Calculated properties

Formula; Space group; Case; Functional; Remark; Result; experimental value
Mg3VO4; P2/c; -; PBEsol+U; -; largest atomic spin magnetic moment 2.638 Bohr magnetons; -
rhombohedral CsOsF6; #148; ε = +3% along [1-100], all other strain components zero; hybrid DFT (HSE06); -; "largest atomic spin magnetic moment 1.728 Bohr magnetons; strain energy per atom 0.743 meV/atom; uniaxial stress (+ tensile, − compressive) 0.448 GPa"; -
rhombohedral Sm6IrO12; #148; -; r2SCAN0; -; largest atomic spin magnetic moment 4.877 Bohr magnetons; -
tetragonal K2FeGeTe4; #121; [001] axis strained uniaxially by +1%; DFT (r2SCAN); -; "largest atomic spin magnetic moment 3.521 Bohr magnetons; strain energy per atom 0.593 meV/atom; uniaxial stress (+ tensile, − compressive) 0.567 GPa"; -
trigonal AgCuF6; #149; [11-20]–[1-100] shear strain: +3.6%; HISS; -; "largest atomic spin magnetic moment 1.328 Bohr magnetons; strain energy per atom 1.636 meV/atom; τ 1.271 GPa"; -
tetragonal K2MoOF5; #107; -; r2SCAN+D3(BJ)-ATM; -; largest atomic spin magnetic moment 0.530 Bohr magnetons; -
Cs2PuCl6; P-3m1; +2.4% biaxial strain in the (11-20) plane, other dimensions held; PBE0; -; largest atomic spin magnetic moment 4.240 Bohr magnetons; -
tetragonal Rb2MoCl4Br2; #139; fixed Cs2MoCl4Br2 cell; hybrid DFT (HSE06); -; largest atomic spin magnetic moment 1.525 Bohr magnetons; -
trigonal ZrVI6; #162; -; DFT (r2SCAN); not the ground state; largest atomic spin magnetic moment 2.646 Bohr magnetons; -
cubic Ni2SiO4; #227; (111) in-plane biaxial strain of +3%; vdW-DF; -; "largest atomic spin magnetic moment 1.583 Bohr magnetons; strain energy per atom 15.43 meV/atom; average in-plane stress (tensile positive) 8.624 GPa"; unstrained Ni2SiO4 (Pnma): ordered moment 2.03 μB (for Ni, 2 K, neutron powder diffraction)
orthorhombic CrAlSe3; #36; -; PBEsol+SOC; -; "largest atomic spin magnetic moment 2.968 Bohr magnetons; maximum absolute local orbital moment 0.003 Bohr magnetons"; -
rhombohedral InFeB2O6; #148; ε = +2% along [11-20], all other strain components zero; hybrid DFT (HSE06); not the ground state; "largest atomic spin magnetic moment 4.250 Bohr magnetons; strain energy per atom 4.360 meV/atom; uniaxial stress (+ tensile, − compressive) 7.053 GPa"; -
hexagonal TlCoCl3; #194; (10-10) in-plane biaxial strain of -0.8%; DFT (r2SCAN); -; largest atomic spin magnetic moment 2.610 Bohr magnetons; -
MnCr2Se4; P-1; -3% biaxial strain in the (001) plane, other dimensions held; SCAN+rVV10; -; largest atomic spin magnetic moment 4.115 Bohr magnetons; -
monoclinic Zn5NiO6; #12; [100]–[010] shear strain: +3%; DFT-PBEsol; -; "largest atomic spin magnetic moment 1.529 Bohr magnetons; strain energy per atom 1.891 meV/atom; τ 2.112 GPa"; -
rhombohedral Ce2TeH4; #166; -; hybrid DFT (HSE06); -; largest atomic spin magnetic moment 0.925 Bohr magnetons; -